Simulation summary

crystal & symmetry & system & method & remark & result & lab value \\
\hline
HfNbCN & No. 51 & - & SCAN & - & mean density of states in a window of roughly ±0.2 eV centred on E$_{F}$ 0.289 states/eV per atom & - \\
CsSnSb & R3m & - & PET-OMat-S+D3(BJ) (machine-learned potential) & - & bulk modulus K 23 GPa & - \\
In2NbVO8 & P2 & - & PBEsol & - & bulk modulus K 171 GPa & - \\
CsAgPbF$_{6}$ & No. 149 & on the lattice of CsNaPbF6 & HSE06+BSE & - & E$_{b}$ (lowest direct exciton) 1.895 eV; lowest optically allowed excitonic transition energy 1.342 eV & - \\
potassium hexafluorotantalate & No. 148 & - & r2SCAN & - & stiffness matrix element C33 17.20 GPa; stiffness matrix element C44 14.06 GPa; Voigt-Reuss-Hill Poisson ratio ν$_{VRH}$ 0.345; polycrystalline P-wave velocity 2.779 km/s; transverse sound velocity v$_{t}$ of the polycrystalline aggregate 1.352 km/s; elastic-constant Debye temperature T$_{D}$ 157.7 K & - \\
Rb$_{2}$SCl$_{6}$ & No. 225 & - & r2SCAN & - & calculated band gap 2.30 eV & - \\
Ga5PAs2Sb2 & R3m & - & PET-OMAD-S (machine-learned potential) & - & stiffness matrix element C44 30.13 GPa; Voigt-Reuss-Hill Poisson ratio ν$_{VRH}$ 0.258; theoretical Vickers hardness (H$_{v}$, empirical model) 4.980 GPa; polycrystalline P-wave velocity 4.380 km/s; transverse sound velocity v$_{t}$ of the polycrystalline aggregate 2.503 km/s; elastic-constant Debye temperature T$_{D}$ 285.6 K & - \\
Rb$_{2}$Cd$_{2}$F$_{4}$BrCl & No. 107 & at 0.5 GPa & PBEsol & - & minimum optical phonon frequency ω$_{min}$ at the Γ point (imaginary modes negative) 56.23 cm^-1; relative permittivity ε$_{r}$ (electronic contribution, averaged over directions) 2.641; orientationally averaged refractive index in the long-wavelength limit 1.625; n$_{e}$ − n$_{o}$ 0.060 & - \\
Mg$_{2}$AgZn$_{2}$Hg & No. 12 & +2.25% biaxial strain in the (001) plane, other dimensions held & WC & - & mean density of states in a window of roughly ±0.2 eV centred on E$_{F}$ 0.282 states/eV per atom & - \\
V$_{2}$PdN & No. 160 & - & PET-OMAD-S (machine-learned potential) & - & atomic volume 11.3 Å3/atom & - \\
Sn3PtS6Se2 & P3m1 & - & rVV10 & - & minimum optical phonon frequency ω$_{min}$ at the Γ point (imaginary modes negative) 16.69 cm^-1 & - \\
FeSi-type cobalt monosilicide & - & +3% uniaxial strain along [111], other dimensions held & PBEsol & - & minimum optical phonon frequency ω$_{min}$ at the Γ point (imaginary modes negative) 180.4 cm^-1 & - \\
In$_{3}$As$_{2}$Sb & No. 119 & - & PBEsol0 & doubtful: the run may have ended in a false, metastable or unconverged electronic or spin state & calculated direct band gap 0.348 eV & - \\
tantalum diboride & No. 59 & - & r2SCAN & - & mean density of states in a window of roughly ±0.2 eV centred on E$_{F}$ 0.448 states/eV per atom; direction-averaged Drude plasma frequency 4.720 eV; orientation-averaged ρλ product 10.70 10⁻¹⁶ Ω m² & - \\
Sr$_{3}$PbSe$_{4}$ & No. 123 & +1% biaxial strain in the (001) plane & r2SCAN & - & atomic volume 31.1 Å3/atom & - \\
LaYRhGe & No. 38 & - & PBEsol & doubtful & length of lattice vector c 9.873 angstrom; mean distance to the closest neighbouring atom 2.678 angstrom & - \\
Na$_{2}$Be$_{2}$PAs & No. 187 & - & PBEsol & - & ΔE$_{f}$ -0.41 eV per atom & - \\
B2 RuAl & Pm-3m & -1.5% uniaxial strain along [111] & r2SCAN-L & - & calculated band gap 0.00 eV & unstrained RuAl (Pm-3m): band gap = 0 eV (metallic, no gap) \\
ZnGa$_{2}$SnN$_{4}$ & No. 121 & - & LDA & - & calculated direct band gap 0.747 eV & - \\
ScPdAg & No. 42 & - & PET-MAD-S 1.6 (machine-learned potential) & - & atomic volume 17.6 Å3/atom & - \\
Y5In & P4/mmm & - & HSE06 & without LO-TO splitting & highest-frequency Γ mode without LO–TO splitting 142 cm^-1 & - \\
Pt$_{3}$Pd$_{6}$TlCd$_{2}$ & No. 12 & - & SOGGA & - & ΔE$_{f}$ -0.19 eV per atom & - \\
Fr$_{2}$TlInI$_{6}$ & No. 225 & - & PBEsol+D3(BJ)-ATM+SOC & - & bulk modulus K 19 GPa & - \\
SO2 & P21 & at 6 GPa & DD-r2SCANH & - & calculated direct band gap 5.745 eV & - \\